hexagonal nickel nitride; MACE-MPA-0 (machine-learned potential); volume 9.6 Å³/atom
diamond cubic silicon; SevenNet-0 (machine-learned potential); volume 20.4 Å³/atom [experimental value: volume 20.02 Å³/atom (298 K, diffraction)]
Co3Ni (#44); SevenNet-l3i5 (machine-learned potential); volume 10.7 Å³/atom
InGaSb2 (#156), 2/2 SL; PET-MAD-S 1.6 (machine-learned potential); volume 32.0 Å³/atom
CoNiGe4 (#166); MACE-MPA-0 (machine-learned potential); volume 15.5 Å³/atom
CdAg (#187), 1/1 SL; r2SCAN+D3(BJ); volume 18.3 Å³/atom [experimental value: CdAg (Pm-3m): volume 18.46 Å³/atom (diffraction)]
Pb2CSn (#156); r2SCAN meta-GGA; volume 26.0 Å³/atom
molybdenum trioxide (#129); GGA-PBEsol; volume 14.0 Å³/atom [experimental value: MoO3 (Pnma): volume 12.68 Å³/atom (293 K, diffraction)]
ThSiTe (I4/mmm); GGA-PBEsol; volume 25.7 Å³/atom
LiBiS2 (P4/mmm); PBE+D3(BJ); volume 21.0 Å³/atom
TaMoSe2S2 (#156), 4/4 SL; rev-vdW-DF2; volume 19.9 Å³/atom
ZnCdSeTe (#156), 4/4 SL; PET-OMat-S (machine-learned potential); volume 29.8 Å³/atom